Relaxed structures from a DFT study of Ba on Hf's site in HfO2 (P42/nmc)

They can include metastable forms and reference structures, such as a clean host or a free molecule. Learned potentials proposed many of the starting structures, and made any amorphous part.

A periodic cell (BaHf19O40), relaxed in DD-RSH-CAM with forces of up to 0.13 eV/Å left:
60
Lattice="3.5764 7.1528 -5.2019 3.5764 7.1528 5.2019 7.1528 -3.5764 -5.2019" pbc="T T T"
O 9.712 2.339 -8.288
O 7.999 4.455 -7.64
Hf 9.776 4.575 -6.474
Hf 6.282 4.383 -6.423
O 9.519 2.719 -5.702
O 6.376 6.241 -5.61
O 13.694 9.743 -5.612
O 9.591 6.366 -5.516
O 6.379 2.693 -5.343
O 4.642 4.395 -5.024
O 8.022 4.449 -5.009
O 11.332 8.089 -4.873
O 7.976 0.841 -4.813
O 7.715 8.168 -4.615
Hf 7.904 6.234 -4.13
Hf 8.034 -1.051 -3.959
Hf 4.358 6.194 -3.979
Hf 8.13 2.694 -3.887
Hf 11.742 6.311 -3.94
Hf 4.497 2.667 -3.801
Hf 11.4 9.765 -3.789
O 9.964 2.748 -3.004
O 6.209 6.015 -3.001
O 9.756 6.05 -2.897
O 6.27 10.061 -2.924
O 6.27 -0.701 -2.838
O 2.676 2.681 -2.841
O 6.313 2.705 -2.843
O 9.62 9.711 -2.695
O 4.156 7.959 -2.607
O 8.217 11.776 -2.492
O 4.455 4.398 -2.408
O 8.844 7.049 -2.436
O 8.084 4.332 -2.342
O 11.52 7.896 -2.307
O 8.154 1.14 -2.232
O 4.523 1.254 -2.089
Hf 6.269 4.435 -1.458
Hf 2.681 4.516 -1.389
Ba 6.413 8.021 -1.445
Hf 6.416 11.62 -1.427
Hf 2.691 0.959 -1.306
Hf 6.365 0.979 -1.34
Hf 9.863 4.342 -1.343
Hf 10.014 8.058 -0.974
O 2.613 2.777 -0.282
O 6.122 2.801 -0.169
O 9.941 6.118 -0.223
O 6.4 5.935 -0.091
O 6.182 10.105 -0.098
O 4.242 4.689 0.134
O 1.041 0.821 0.167
O 4.289 8.092 0.196
O 8.305 4.254 0.266
O 8.271 8.015 0.372
Hf 4.391 2.95 1.119
Hf 8.116 6.077 1.209
Hf 4.668 6.379 1.315
O 6.434 6.605 2.276
O 4.482 8.127 2.786

A periodic cell (BaHf19O40, charge -1, net moment 1 μB), relaxed in DD-RSH-CAM with forces of up to 0.15 eV/Å left:
60
Lattice="3.5764 7.1528 -5.2019 3.5764 7.1528 5.2019 7.1528 -3.5764 -5.2019" pbc="T T T"
O 9.722 2.537 -8.021
O 8.104 4.846 -7.338
Hf 6.336 4.513 -6.413
Hf 9.823 4.59 -6.386
O 6.389 2.714 -5.455
O 9.663 2.784 -5.475
O 6.377 6.355 -5.488
O 9.683 6.41 -5.364
O 13.541 9.705 -5.433
O 11.688 7.878 -5.031
O 7.849 8.299 -4.982
O 8.019 0.961 -4.918
O 4.848 4.533 -4.785
O 7.996 4.573 -4.765
Hf 8.043 -0.92 -4.02
Hf 7.941 6.489 -4.004
Hf 11.663 9.661 -4.009
Hf 4.453 2.643 -3.823
Hf 8.023 2.761 -3.846
Hf 4.342 6.343 -3.836
Hf 8.235 9.937 -3.809
Hf 11.362 6.204 -3.734
O 6.277 10.07 -3.031
O 9.881 2.655 -2.908
O 6.213 6.087 -2.87
O 10.045 10.142 -2.854
O 6.327 -0.658 -2.831
O 6.214 2.703 -2.819
O 9.604 6.004 -2.784
O 8.387 8.185 -2.567
O 4.188 8.042 -2.525
O 8.021 1.078 -2.368
O 11.496 7.931 -2.402
O 8.169 11.763 -2.371
O 4.473 1.002 -2.302
O 4.297 4.313 -2.312
O 7.987 4.138 -2.052
Hf 6.249 11.741 -1.549
Hf 2.64 0.943 -1.369
Hf 6.269 0.948 -1.384
Hf 6.113 4.432 -1.375
Hf 9.788 4.448 -1.228
Hf 2.561 4.587 -1.224
Ba 6.282 8.131 -1.23
Hf 9.852 8.064 -1.135
O 2.305 2.736 -0.512
O 7.051 10.336 -0.35
O 9.962 6.242 -0.251
O 6.308 2.708 -0.173
O 6.344 5.919 -0.028
O 0.92 0.83 0.225
O 4.264 4.479 0.228
O 4.269 8.09 0.302
O 8.286 7.997 0.354
O 8.465 4.389 0.54
Hf 4.556 6.264 1.336
Hf 8.076 6.2 1.395
O 6.139 9.57 2.035
O 6.273 6.459 2.358
O 4.377 8.027 2.872

A periodic cell (BaHf19O40, charge -2), relaxed in DD-RSH-CAM with forces of up to 0.11 eV/Å left:
60
Lattice="3.5764 7.1528 -5.2019 3.5764 7.1528 5.2019 7.1528 -3.5764 -5.2019" pbc="T T T"
O 9.776 2.377 -8.136
O 8.171 4.576 -7.526
Hf 6.35 4.486 -6.451
Hf 9.821 4.5 -6.375
O 6.487 2.67 -5.563
O 9.61 2.69 -5.563
O 6.412 6.297 -5.482
O 9.728 6.328 -5.503
O 13.512 9.709 -5.479
O 8.01 8.158 -5.004
O 8.043 0.845 -4.871
O 4.76 4.434 -4.899
O 8.056 4.516 -4.871
O 11.315 8.096 -4.865
Hf 8.034 -1.017 -3.99
Hf 8.063 6.377 -3.988
Hf 8.049 2.68 -3.899
Hf 4.403 6.194 -3.922
Hf 11.565 6.316 -3.877
Hf 11.624 9.832 -3.908
Hf 8.116 9.895 -3.922
Hf 4.355 2.696 -3.824
O 6.301 -0.602 -2.913
O 6.21 2.689 -2.932
O 9.889 2.676 -2.932
O 9.797 5.965 -2.913
O 6.268 6.072 -2.943
O 6.251 10.02 -2.942
O 9.896 10.137 -2.934
O 2.579 2.641 -2.805
O 4.134 8.009 -2.568
O 8.386 8.081 -2.567
O 4.435 1.035 -2.329
O 4.399 4.369 -2.31
O 11.502 7.937 -2.322
O 8.124 11.725 -2.309
O 8.062 1.128 -2.235
O 8.037 4.237 -2.237
Hf 6.245 0.979 -1.353
Hf 9.854 4.381 -1.354
Hf 6.225 4.454 -1.433
Hf 6.297 11.635 -1.431
Hf 2.685 0.892 -1.305
Hf 2.595 4.451 -1.251
Ba 6.263 8.046 -1.305
Hf 9.851 8.013 -1.173
O 2.538 2.64 -0.278
O 6.164 2.805 -0.276
O 9.946 6.185 -0.3
O 6.298 5.92 -0.04
O 6.226 10.17 -0.04
O 0.938 0.779 0.196
O 8.36 4.415 0.336
O 4.186 4.505 0.303
O 4.287 8.036 0.333
O 8.233 8.054 0.335
Hf 8.11 6.195 1.322
Hf 4.591 6.243 1.378
O 6.367 6.301 2.397
O 4.513 7.911 2.87

A periodic cell (BaHf19O40, charge -3, net moment 1 μB), relaxed in DD-RSH-CAM with forces of up to 0.12 eV/Å left:
60
Lattice="3.5764 7.1528 -5.2019 3.5764 7.1528 5.2019 7.1528 -3.5764 -5.2019" pbc="T T T"
O 9.783 2.375 -8.132
O 8.174 4.615 -7.502
Hf 6.357 4.486 -6.453
Hf 9.822 4.486 -6.364
O 6.516 2.684 -5.552
O 9.583 2.686 -5.556
O 6.354 6.318 -5.463
O 9.768 6.302 -5.514
O 13.469 9.724 -5.459
O 8.131 8.15 -5.124
O 4.726 4.439 -4.911
O 8.067 0.83 -4.844
O 8.036 4.54 -4.849
O 11.292 8.078 -4.819
Hf 8.097 -1.069 -4.004
Hf 8.005 6.437 -4.003
Hf 8.051 2.686 -3.861
Hf 4.444 6.261 -3.947
Hf 11.533 6.277 -3.872
Hf 8.072 9.833 -3.949
Hf 11.623 9.838 -3.922
Hf 4.334 2.715 -3.818
O 6.356 -0.573 -2.931
O 6.187 2.659 -2.937
O 9.915 2.715 -2.939
O 9.747 5.94 -2.933
O 6.265 5.96 -2.91
O 6.257 10.144 -2.906
O 9.889 10.142 -2.925
O 2.575 2.637 -2.792
O 4.111 8.001 -2.603
O 8.413 8.092 -2.601
O 4.429 0.988 -2.382
O 4.383 4.319 -2.289
O 11.504 7.901 -2.294
O 8.144 11.788 -2.288
O 8.091 1.216 -2.17
O 8.011 4.163 -2.177
Hf 6.259 0.973 -1.36
Hf 9.844 4.397 -1.363
Hf 6.199 4.454 -1.395
Ba 6.26 8.049 -1.362
Hf 6.329 11.645 -1.391
Hf 2.688 0.896 -1.335
Hf 2.592 4.459 -1.252
Hf 9.856 8.038 -1.162
O 2.599 2.627 -0.258
O 6.208 2.801 -0.256
O 9.91 6.22 -0.311
O 6.323 5.951 -0.032
O 6.201 10.147 -0.031
O 0.821 0.794 0.079
O 4.219 4.507 0.294
O 4.3 8.007 0.3
O 8.224 8.092 0.301
O 8.38 4.444 0.377
Hf 8.147 6.245 1.326
Hf 4.617 6.232 1.383
O 6.377 6.311 2.409
O 4.523 7.963 2.819

A periodic cell (BaHf19O40, charge -4), relaxed in DD-RSH-CAM with forces of up to 0.18 eV/Å left:
60
Lattice="3.5764 7.1528 -5.2019 3.5764 7.1528 5.2019 7.1528 -3.5764 -5.2019" pbc="T T T"
O 9.696 2.584 -8.07
O 8.023 4.609 -7.544
Hf 9.784 4.503 -6.563
Hf 6.297 4.47 -6.339
O 9.452 6.324 -5.746
O 6.437 2.577 -5.478
O 9.676 2.779 -5.471
O 6.43 6.339 -5.469
O 13.454 9.65 -5.427
O 8.053 8.256 -5.08
O 11.266 4.657 -5.029
O 7.948 4.484 -4.863
O 11.286 8.013 -4.9
O 8.166 0.874 -4.848
O 4.827 4.405 -4.68
Hf 7.97 -1.069 -4.082
Hf 8.125 6.429 -4.083
Hf 4.382 2.429 -3.999
Hf 11.623 9.838 -4.01
Hf 8.048 2.679 -3.905
Hf 4.413 6.149 -3.799
Hf 11.86 6.245 -3.769
Hf 8.095 9.937 -3.804
O 6.271 -0.694 -3.047
O 9.828 6.067 -3.043
O 6.398 6.09 -2.945
O 9.97 9.913 -2.873
O 6.116 10.004 -2.937
O 10.031 2.639 -2.83
O 6.072 2.725 -2.836
O 2.902 2.879 -2.649
O 4.209 8.013 -2.623
O 8.296 8.073 -2.626
O 4.42 0.805 -2.414
O 7.987 1.218 -2.269
O 8.115 4.155 -2.281
O 11.651 7.893 -2.325
O 4.455 4.894 -2.033
O 8.068 11.194 -2.035
Hf 6.319 4.482 -1.465
Hf 6.207 11.612 -1.461
Hf 9.879 8.006 -1.375
Hf 2.685 0.892 -1.337
Hf 6.206 1.003 -1.325
Hf 9.893 4.361 -1.326
Ba 6.256 8.046 -1.27
Hf 2.649 4.464 -1.133
O 10.223 6.19 -0.541
O 2.533 2.594 -0.254
O 6.222 2.869 -0.23
O 6.253 5.884 -0.009
O 6.268 10.211 -0.004
O 0.901 0.678 0.124
O 8.405 7.864 0.166
O 8.383 4.504 0.292
O 4.122 4.534 0.526
Hf 4.562 6.512 1.202
Hf 7.815 6.276 1.427
O 6.045 6.058 2.548
O 4.526 8.136 2.79

A periodic cell (BaHf19O40, charge -1, net moment 1 μB), relaxed in DD-RSH-CAM with forces of up to 0.12 eV/Å left:
60
Lattice="3.5764 7.1528 -5.2019 3.5764 7.1528 5.2019 7.1528 -3.5764 -5.2019" pbc="T T T"
O 9.778 2.379 -8.146
O 8.148 4.61 -7.492
Hf 6.352 4.48 -6.453
Hf 9.826 4.505 -6.386
O 9.608 2.686 -5.572
O 6.353 2.704 -5.462
O 6.313 6.274 -5.454
O 13.504 9.754 -5.507
O 9.746 6.329 -5.447
O 7.941 8.149 -4.987
O 7.999 0.879 -4.884
O 4.556 4.416 -4.947
O 8.031 4.518 -4.871
O 11.5 8.022 -4.906
Hf 8.044 -0.982 -3.997
Hf 8.031 6.378 -3.976
Hf 8.078 2.69 -3.892
Hf 4.405 6.206 -3.935
Hf 11.631 9.779 -3.93
Hf 8.153 9.878 -3.889
Hf 4.487 2.666 -3.817
Hf 11.487 6.238 -3.816
O 2.623 2.722 -2.958
O 6.274 10.025 -2.968
O 6.307 -0.621 -2.878
O 6.252 2.67 -2.863
O 9.922 2.652 -2.936
O 9.734 5.97 -2.874
O 6.27 6.065 -2.914
O 9.934 10.083 -2.872
O 4.139 7.998 -2.574
O 8.383 8.089 -2.563
O 8.159 11.711 -2.361
O 4.454 1.049 -2.294
O 8.081 1.099 -2.28
O 4.448 4.374 -2.314
O 11.482 7.917 -2.324
O 8.045 4.211 -2.211
Hf 6.33 11.733 -1.5
Hf 6.285 0.939 -1.354
Hf 6.236 4.419 -1.376
Hf 2.68 0.88 -1.3
Hf 9.85 4.433 -1.312
Hf 2.618 4.454 -1.313
Ba 6.262 8.023 -1.335
Hf 9.849 8.051 -1.15
O 2.473 2.664 -0.359
O 9.915 6.213 -0.273
O 6.227 2.736 -0.217
O 6.21 10.05 -0.148
O 6.316 5.928 -0.027
O 0.92 0.805 0.192
O 4.241 4.475 0.265
O 4.286 8.012 0.313
O 8.209 8.035 0.345
O 8.344 4.407 0.366
Hf 4.618 6.225 1.339
Hf 8.11 6.187 1.337
O 6.351 6.339 2.41
O 4.502 8.014 2.842

A periodic cell (BaHf19O40, charge -1, net moment 1 μB), relaxed in HSE06:
60
Lattice="3.5764 7.1528 -5.2019 3.5764 7.1528 5.2019 7.1528 -3.5764 -5.2019" pbc="T T T"
O 9.753 2.267 -8.342
O 8.072 4.417 -7.637
Hf 6.315 4.464 -6.423
Hf 9.794 4.621 -6.431
O 9.501 2.743 -5.754
O 13.789 9.782 -5.665
O 6.364 6.258 -5.497
O 9.681 6.435 -5.484
O 6.44 2.712 -5.43
O 4.703 4.402 -4.977
O 8.068 4.515 -4.985
O 11.486 8.158 -4.989
O 8.024 0.85 -4.897
O 7.784 8.166 -4.628
Hf 8.127 2.707 -3.956
Hf 4.413 6.228 -3.996
Hf 8.008 6.272 -3.976
Hf 11.705 6.379 -3.97
Hf 8.053 -0.977 -3.931
Hf 4.442 2.685 -3.789
Hf 11.444 9.793 -3.793
O 9.942 2.734 -3.043
O 9.9 5.884 -3.014
O 6.208 6.017 -2.951
O 6.325 2.709 -2.884
O 6.301 10.037 -2.898
O 6.263 -0.687 -2.824
O 2.617 2.655 -2.823
O 9.656 9.76 -2.761
O 4.129 7.961 -2.577
O 4.453 4.344 -2.354
O 8.081 4.34 -2.35
O 11.489 7.917 -2.375
O 8.201 11.776 -2.443
O 8.151 1.064 -2.333
O 8.537 7.251 -2.242
O 4.526 1.273 -2.087
Hf 6.274 4.451 -1.459
Hf 6.378 1.018 -1.373
Hf 9.881 4.395 -1.392
Hf 2.657 4.517 -1.376
Ba 6.341 8.02 -1.377
Hf 6.38 11.639 -1.41
Hf 2.735 0.937 -1.23
Hf 9.953 8.06 -1.05
O 2.661 2.776 -0.266
O 6.144 2.807 -0.19
O 9.974 6.138 -0.228
O 6.26 10.113 -0.076
O 6.396 5.92 -0.033
O 1.093 0.882 0.241
O 8.351 4.256 0.245
O 4.216 4.708 0.176
O 4.298 8.087 0.257
O 8.278 8.028 0.429
Hf 4.414 2.951 1.135
Hf 8.15 6.068 1.203
Hf 4.708 6.366 1.397
O 6.515 6.459 2.386
O 4.57 7.936 2.878

A periodic cell (BaHf19O40, charge -1, net moment 1 μB), relaxed in DD-RSH-CAM:
60
Lattice="3.5764 7.1528 -5.2019 3.5764 7.1528 5.2019 7.1528 -3.5764 -5.2019" pbc="T T T"
O 9.757 2.27 -8.337
O 8.072 4.423 -7.63
Hf 6.314 4.463 -6.421
Hf 9.793 4.614 -6.43
O 9.507 2.74 -5.747
O 13.783 9.781 -5.661
O 6.368 6.259 -5.502
O 9.679 6.429 -5.491
O 6.442 2.709 -5.436
O 4.706 4.403 -4.972
O 8.066 4.513 -4.98
O 11.473 8.156 -4.979
O 8.022 0.85 -4.894
O 7.787 8.165 -4.637
Hf 8.124 2.706 -3.955
Hf 4.414 6.228 -3.997
Hf 8.007 6.273 -3.979
Hf 11.709 6.382 -3.968
Hf 8.051 -0.977 -3.934
Hf 4.446 2.686 -3.787
Hf 11.453 9.796 -3.796
O 9.938 2.733 -3.038
O 9.897 5.887 -3.016
O 6.21 6.016 -2.956
O 6.324 2.708 -2.885
O 6.301 10.041 -2.904
O 6.264 -0.688 -2.831
O 2.621 2.656 -2.827
O 9.666 9.772 -2.773
O 4.127 7.964 -2.575
O 4.454 4.342 -2.35
O 11.497 7.918 -2.368
O 8.198 11.776 -2.437
O 8.146 1.064 -2.326
O 8.082 4.337 -2.346
O 8.545 7.257 -2.252
O 4.524 1.266 -2.093
Hf 6.276 4.452 -1.46
Hf 6.372 1.015 -1.372
Hf 9.88 4.393 -1.388
Hf 2.661 4.515 -1.373
Ba 6.34 8.023 -1.376
Hf 6.378 11.642 -1.414
Hf 2.732 0.936 -1.233
Hf 9.957 8.055 -1.051
O 2.661 2.774 -0.271
O 6.144 2.808 -0.199
O 9.976 6.137 -0.23
O 6.254 10.122 -0.078
O 6.396 5.919 -0.037
O 1.095 0.88 0.243
O 4.218 4.701 0.183
O 8.352 4.264 0.253
O 4.297 8.089 0.265
O 8.28 8.03 0.427
Hf 4.417 2.945 1.134
Hf 8.145 6.075 1.207
Hf 4.699 6.363 1.398
O 6.506 6.457 2.38
O 4.567 7.934 2.882

A periodic cell (BaHf19O40, charge -3, atomic moments summing to 0.6 μB), relaxed in r2SCAN:
60
Lattice="3.5764 7.1528 -5.2019 3.5764 7.1528 5.2019 7.1528 -3.5764 -5.2019" pbc="T T T"
O 9.81 2.334 -8.194
O 8.171 4.52 -7.535
Hf 6.343 4.472 -6.447
Hf 9.821 4.534 -6.403
O 6.585 2.64 -5.645
O 9.521 2.716 -5.639
O 9.676 6.353 -5.522
O 13.561 9.706 -5.513
O 6.358 6.297 -5.435
O 7.995 8.16 -4.999
O 4.803 4.371 -4.862
O 11.301 8.099 -4.862
O 8.081 0.814 -4.846
O 8.023 4.541 -4.847
Hf 8.02 -1.043 -3.982
Hf 8.08 6.398 -3.983
Hf 8.049 2.677 -3.942
Hf 4.456 6.152 -3.929
Hf 11.615 6.292 -3.856
Hf 11.627 9.835 -3.881
Hf 8.065 9.931 -3.932
Hf 4.297 2.638 -3.799
O 6.194 2.664 -2.977
O 9.903 2.692 -2.973
O 9.865 10.18 -2.997
O 6.299 -0.632 -2.904
O 9.8 5.992 -2.901
O 6.305 6.08 -2.911
O 6.217 10.008 -2.911
O 2.576 2.751 -2.695
O 4.151 7.979 -2.565
O 8.372 8.109 -2.566
O 4.413 0.986 -2.335
O 4.43 4.394 -2.277
O 11.507 7.99 -2.331
O 8.094 11.694 -2.276
O 8.047 1.156 -2.233
O 8.053 4.204 -2.237
Hf 6.253 4.452 -1.439
Hf 6.272 11.635 -1.44
Hf 2.685 0.888 -1.264
Hf 6.243 0.99 -1.349
Hf 9.856 4.366 -1.35
Hf 2.604 4.46 -1.243
Ba 6.261 8.047 -1.243
Hf 9.855 7.973 -1.204
O 6.109 2.805 -0.316
O 10.008 6.155 -0.321
O 2.594 2.634 -0.232
O 6.303 5.886 -0.002
O 6.214 10.205 0.001
O 0.954 0.769 0.205
O 8.366 4.415 0.335
O 4.141 4.561 0.342
O 4.174 8.039 0.322
O 8.353 8.05 0.318
Hf 8.057 6.224 1.347
Hf 4.647 6.294 1.402
O 6.367 6.179 2.507
O 4.533 7.945 2.868
